First-principles data

When cubic double perovskite strontium chromium rhenium oxide (-1.5% biaxial strain in the (111) plane) is calculated with DFT (PBE) (remark: doubtful), the V/N is 12.0 Å³/atom.
We ran DFT (PBEsol) on Ca2GaSi (calcium gallium silicide) [Amm2] and found that its V/N is 24.3 Å³/atom.
We ran DFT (PBEsol) on ZnSe (zinc selenide) [R3m] (+1.5% biaxial strain in the (0001) plane) and found that its V/N is 22.9 Å³/atom. Experiment gives unstrained ZnSe (F-43m) a volume of 22.76 Å³/atom (diffraction).
We ran rev-vdW-DF2 on CrMoN3F3 [Cm] and found that its V/N is 14.6 Å³/atom.
When Si (silicon) is calculated with DFT (PBE), the V/N is 20.4 Å³/atom. Measurements on it find a volume of 20.02 Å³/atom (diffraction).
When Al3C2Si [P6_3/mmc] is calculated with DFT (r2SCAN), the V/N is 11.8 Å³/atom.
When CdInAlO4 (cadmium indium aluminum oxide) [R3m] (+0.75% biaxial strain in the (0001) plane) is calculated with DFT-LDA, the V/N is 12.1 Å³/atom.
We ran DFT (r2SCAN) on cubic perovskite SrNbO3 [Pm-3m] and found that its V/N is 13.2 Å³/atom. In the lab, SrNbO3 (Pnma) shows a volume of 13.07 Å³/atom (diffraction).
When Sn2SeTe3 [P3m1] is calculated with PBE+D3(BJ), the V/N is 29.4 Å³/atom.
When Y6ScInN8 [C2/m] is calculated with PET-OMat-S (machine-learned potential), the V/N is 14.1 Å³/atom.
When K2WO4 (potassium tungstate) [C2/m] (+0.8% biaxial strain in the (001) plane) is calculated with DFT (PBEsol), the V/N is 18.4 Å³/atom. In the lab, unstrained K2WO4 (C2/m) shows a volume of 18.36 Å³/atom (diffraction).
When intermetallic CoPt2Ni [Cm] (-0.5% uniaxial strain along [100]) is calculated with PET-OMat-S (machine-learned potential), the V/N is 13.4 Å³/atom.
When h-BN [P63/mmc] (at 1.5 GPa) is calculated with rev-vdW-DF2, the V/N is 8.6 Å³/atom. In the lab, BN (P63/mmc) at ambient pressure shows a volume of 9.04 Å³/atom (diffraction).
We ran PET-OMat-S (machine-learned potential) on WMo2N3 [P63/mmc] (-0.8% biaxial strain in the (0001) plane) and found that its V/N is 10.0 Å³/atom.
When Pd5TlAs [P4/mmm] (+2% uniaxial strain along [100]) is calculated with PET-OMat-S (machine-learned potential), the V/N is 17.0 Å³/atom.
When Ga3As2N [Cc] is calculated with DFT (PBE), the V/N is 19.3 Å³/atom.
We ran RPBE on Ti3SiO8 [Cmmm] and found that its V/N is 10.2 Å³/atom.
We ran PET-MAD-S 1.6 (machine-learned potential) on Cs2MgH2F2 [I4/mmm] (-1.5% uniaxial strain along [001]) and found that its V/N is 18.6 Å³/atom.
We ran revTPSS on intermetallic Ca3Ga [Fm-3m] and found that its V/N is 30.0 Å³/atom.
We ran CHGNet 0.3.0 (machine-learned potential) on L12 PdAu3 [Pm-3m] and found that its V/N is 17.4 Å³/atom.
When intermetallic PtFe5 [Cmmm] is calculated with MACE-MPA-0 (machine-learned potential), the V/N is 12.7 Å³/atom.
We ran DFT (PBEsol) on YInAlN3 (yttrium indium aluminum nitride) [I4mm] (at 7.5 GPa) and found that its V/N is 11.6 Å³/atom.
When HfTi4S3Se7 [P3m1] (-2.4% biaxial strain in the (0001) plane) is calculated with PBE+D3(BJ), the V/N is 19.7 Å³/atom.
We ran PET-OMAD-S+D3(BJ) (machine-learned potential) on GaPO4 [I-4] and found that its V/N is 14.3 Å³/atom. Experimentally, GaPO4 (P3121) has a volume of 12.74 Å³/atom (293 K, diffraction).
We ran rev-vdW-DF2 on MoSeTe [P-6m2] and found that its V/N is 22.8 Å³/atom.
When ferroelectric orthorhombic zirconia is calculated with DFT (PBEsol), the V/N is 11.2 Å³/atom. When ZrO2 (Pca21) is measured, the volume is 11.28 Å³/atom (diffraction).
When zincblende cupric oxide is calculated with DFT (PBEsol), the V/N is 11.2 Å³/atom. Experimentally, CuO (C2/c) has a volume of 10.13 Å³/atom (diffraction).
We ran DFT (r2SCAN) on soda niter (sodium nitrate) (+1% uniaxial strain along [11-20]) and found that its V/N is 12.1 Å³/atom. Experiment gives unstrained NaNO3 (R-3c) a volume of 12.69 Å³/atom (diffraction).
When NiAl (nickel monoaluminide) [R-3m] is calculated with DFT (PBE), the V/N is 12.6 Å³/atom. In the lab, NiAl (Pm-3m) shows a volume of 11.96 Å³/atom (diffraction).
When Ba2SrTi3O9 (barium strontium titanium oxide) [P-3m1] (-3% uniaxial strain along [11-20]) is calculated with DFT (PBE), the V/N is 12.6 Å³/atom.
When Na2PbSnO4 (sodium lead tin oxide) [P-6m2] (at 10 GPa) is calculated with SevenNet-l3i5 (machine-learned potential), the V/N is 14.6 Å³/atom.
We ran DFT (PBEsol) on CoPtNi [P3m1] and found that its V/N is 12.3 Å³/atom.